[DFT (r2SCAN)] niobium arsenide (NbAs2) [C2/m], under biaxial strain of +1.5% in the (001) plane: lattice constant a = 9.514 Å, lattice constant b = 3.470 Å, lattice constant c = 7.827 Å, density = 7.220 g/cm³, mean distance to the nearest neighbour = 2.630 Å, shortest distance from As to its first shell of neighbours = 2.469 Å; vs expt.: NbAs2 (C2/m): a = 9.356, b = 3.383, c = 7.797 Å (powder X-ray diffraction, on the paper's own axes); unstrained NbAs2 (monoclinic, C2/m): density 7.41 g/cm³
[hybrid DFT (HSE06)] CsPbBr3 [I4/mcm]: lattice constant a = 8.272 Å, lattice constant c = 12.07 Å, density = 4.662 g/cm³, mean distance to the nearest neighbour = 3.158 Å; vs expt.: CsPbBr3 (orthorhombic, Pnma): density 4.87 g/cm³ (300 K)
[DFT (r2SCAN)] magnesium zinc oxide (MgZnO2) [P4/nmm], under an applied pressure of 4.5 GPa: lattice constant a = 2.975 Å, lattice constant c = 8.413 Å, density = 5.429 g/cm³, mean distance to the nearest neighbour = 2.084 Å, shortest distance from Zn to its first shell of neighbours = 2.103 Å, longest distance from Zn to its first shell of neighbours = 2.132 Å
[DFT (r2SCAN)] silver cadmium tin sulfide (Ag2CdSnS4) [Pm], +1.5% [100] uniaxial strain: lattice constant a = 6.881 Å, lattice constant b = 4.010 Å, lattice constant c = 7.222 Å, density = 4.792 g/cm³, mean distance to the nearest neighbour = 2.449 Å, shortest distance from S to its first shell of neighbours = 2.386 Å; vs expt.: unstrained Ag2CdSnS4 (orthorhombic): density 4.9521 g/cm³ (X-ray density)
[DFT (r2SCAN)] Ta-Nb-Al compound TaNb2Al9 [Fmmm]: lattice constant a = 5.423 Å, lattice constant b = 8.552 Å, lattice constant c = 16.27 Å, density = 5.367 g/cm³, mean distance to the nearest neighbour = 2.708 Å
[hybrid DFT (HSE06)] sodium lithium actinium phosphide (NaLi2AcP2) [P-3m1]: lattice constant a = 7.605 Å, lattice constant b = 4.391 Å, lattice constant c = 7.231 Å, density = 4.482 g/cm³, mean distance to the nearest neighbour = 2.735 Å, mean distance from Ac to its 6 nearest neighbours = 3.155 Å
[DFT (r2SCAN)] B7N4P3 [I-4m2], under an applied pressure of 1.5 GPa: lattice constant a = 2.846 Å, lattice constant c = 28.00 Å, density = 3.290 g/cm³, mean distance to the nearest neighbour = 1.727 Å, shortest distance from N to its first shell of neighbours = 1.655 Å, longest distance from N to its first shell of neighbours = 1.665 Å
[hybrid DFT (HSE06)] silver gallium oxide (AgGaO2) [I-42d], +1.2% [110] uniaxial strain: lattice constant a = 5.138 Å, lattice constant c = 8.315 Å, density = 6.342 g/cm³, mean distance to the nearest neighbour = 1.982 Å, shortest distance from Ga to its first shell of neighbours = 1.846 Å, longest distance from Ga to its first shell of neighbours = 1.847 Å